DFT results

Q: What does r²SCAN give for orthorhombic LuZrNO2 (space group Imma)?
A: The hole effective mass mh* harmonically averaged over directions is 0.403 m0 and the median optical transition energy E_med is 6.596 eV.

Task: estimate the GGA-PBEsol result for tetragonal thallium gallium telluride (space group I4/mcm).
Answer: bulk modulus 29 GPa

Task: estimate the r²SCAN result for hexagonal Mn3ZnGe2 (space group P6/mmm) (on the lattice of Mn3SnGe2).
Answer: electronic density of states near the Fermi level (within about 0.2 eV) 0.416 states/eV per atom, spin polarisation near the Fermi level -18.16 % and max. atomic spin moment ms 2.991 μB

Task: estimate the GGA-PBEsol result for tetragonal Ru2PtNiAl4 (space group P4mm).
Answer: electronic density of states near the Fermi level (within about 0.2 eV) 0.436 states/eV per atom, G_Hill 98.35 GPa, E_Hill 253.7 GPa, C11 291.2 GPa, C12 165.8 GPa and C13 136.3 GPa

Q: What does MGGAC give for α-quartz GeO2 (space group P3121) (-2% uniaxial strain along [0001]) (remark: doubtful)?
A: The hole effective mass mh* harmonically averaged over directions is 3.707 m0.

Q: What does LDA give for tetragonal AgSe (space group I4/m) (-1.2% uniaxial strain along [001])?
A: The electronic density of states near the Fermi level (within about 0.2 eV) is 0.336 states/eV per atom.

Task: estimate the SevenNet-l3i5 (machine-learned potential) result for orthorhombic Fe2NiRhGe8 (space group Immm).
Answer: lowest optical phonon frequency at Γ (imaginary shown as negative) -33.63 cm-1

Q: What does vdW-DF-C09 give for KNiO6I (space group P312)?
A: The volume is 15 Å^3/atom.

Q: What does PET-OMat-S (machine-learned potential) give for orthorhombic In3Al2Sb2As3 (space group Imm2) (+2% biaxial strain in the (010) plane)?
A: The volume is 30 Å^3/atom.

Task: estimate the EAM (force field) result for tetragonal CoPt2Cu (space group P4/mmm).
Answer: lowest optical phonon frequency at Γ (imaginary shown as negative) 79.35 cm-1

Task: estimate the LDA result for tetragonal TaV2Ge2 (space group P4/mbm) (+2% uniaxial strain along [100]).
Answer: electronic density of states near the Fermi level (within about 0.2 eV) 0.780 states/eV per atom, E(ε) − E(0) -0.455 meV per atom and σ_uniaxial (tensile > 0) 1.838 GPa

Q: What does rev-vdW-DF2 give for rhombohedral GeSi10C3 (space group R3m)?
A: The electronic density of states near the Fermi level (within about 0.4 eV) is 0.141 states/eV per atom.

Q: What does MACE-MPA-0 (machine-learned potential) give for Cd5Hg3Se6Te2 (space group R3m)?
A: The formation energy is -0.4 eV/atom.

Q: What does rVV10 give for cubic carbon dioxide (space group Fm-3m)?
A: The volume is 8 Å^3/atom.
Experiment gives CO2 (Pa-3) a volume of 14.82 Å³/atom (150 K, diffraction).

Q: What does r²SCAN give for monoclinic LaAuSe2 (space group Pc)?
A: The volume is 32 Å^3/atom.

Q: What does LAK give for Heusler TiRu2Al (space group Fm-3m)?
A: The computed bandgap is 0.0 eV.

Q: What does r2SCAN+rVV10 give for rhombohedral tetraphosphorus triselenide (space group R-3m)?
A: The formation energy is 0.1 eV/atom.

Task: estimate the GGA-PBEsol result for La2Cu2AlInGa4 (space group Pmm2) (-1.5% biaxial strain in the (100) plane).
Answer: volume 19 Å^3/atom

Task: estimate the GGA-PBEsol result for triclinic Ta2Nb2GeP7 (space group P1).
Answer: formation energy -0.7 eV/atom

Q: What does PBEsol+DMFT give for trigonal Ni2Cu (space group P-3m1) (+0.75% biaxial strain in the (0001) plane)?
A: The long-time d-shell moment in the paramagnet (maximum over sites) is 0.293 μB, the maximum equal-time d-shell moment is 1.020 μB and the ratio of the quasiparticle effective mass to the band mass is 2.209.

Q: What does BLYP+U give for rhombohedral FrCrS2 (space group R-3m) (spins tetrahedral)?
A: The magnetic moment is 0.0 μB per atom.

Q: What does r²SCAN give for monoclinic C7H4NiO2S7 (space group C2/c) (at 4 GPa)?
A: The hole effective mass mh* harmonically averaged over directions is 2.926 m0.

Task: estimate the r²SCAN result for orthorhombic In2AlAsSb2 (space group F222) (+2% uniaxial strain along [001]).
Answer: electronic density of states near the Fermi level (within about 0.2 eV) 0.386 states/eV per atom, E(ε) − E(0) 2.571 meV per atom and σ_uniaxial (tensile > 0) 1.628 GPa

Q: What does rVV10 give for monoclinic C2N2O6S2 (space group C2/c) (at 4.5 GPa) (remark: doubtful: the cell isn't fully relaxed)?
A: The volume is 11 Å^3/atom.

Task: estimate the rVV10 result for urea (CH4N2O) (space group P-421m) (at 2 GPa).
Answer: lowest optical phonon frequency at Γ (imaginary shown as negative) 29.34 cm-1

Q: What does GGA-PBEsol give for monoclinic Pd5Sn (space group C2/m) (on the lattice of Au5Sn)?
A: The electronic density of states near the Fermi level (within about 0.2 eV) is 0.767 states/eV per atom.

Task: estimate the AM05 result for tetragonal Li2KICl2 (space group I-42m) (remark: doubtful).
Answer: hole effective mass mh* harmonically averaged over directions 2.208 m0

Task: estimate the r2SCAN+rVV10 result for triclinic C12H4I4Se2S4 (space group P-1) (at 4 GPa).
Answer: length of lattice vector a 6.850 Å, b-axis length 7.966 Å, lattice parameter c 8.497 Å, D_calc 3.975 g/cc, mean nearest-neighbor separation 1.489 Å and shortest center-to-vertex distance in the S coordination polyhedron 1.706 Å

Q: What does TM give for orthorhombic CuAuSn8 (space group C222) (remark: doubtful)?
A: The electronic density of states near the Fermi level (within about 0.2 eV) is 0.446 states/eV per atom.

Q: What does r²SCAN give for orthorhombic Sc2CoAs (space group Amm2)?
A: The electronic density of states near the Fermi level (within about 0.2 eV) is 0.682 states/eV per atom and the Fermi-surface average of vF is 2.039 10⁵ m/s.

Q: What does SOGGA11 give for Co2B (space group I4/mcm) (-1% uniaxial strain along [110])?
A: The magnetic moment is 0.7 μB per atom.
In the lab, unstrained Co2B (Al2Cu type, I4/mcm) shows a saturation moment per atom of 0.507 μB (bulk magnetic measurements).

Q: What does r2SCAN+D3(BJ) give for ZrTi2Se6 (space group C2/m) (+2% biaxial strain in the (001) plane, other dimensions held) (remark: doubtful: the gap is so narrow that the bands may be crossed or inverted)?
A: The computed bandgap is 0.0 eV.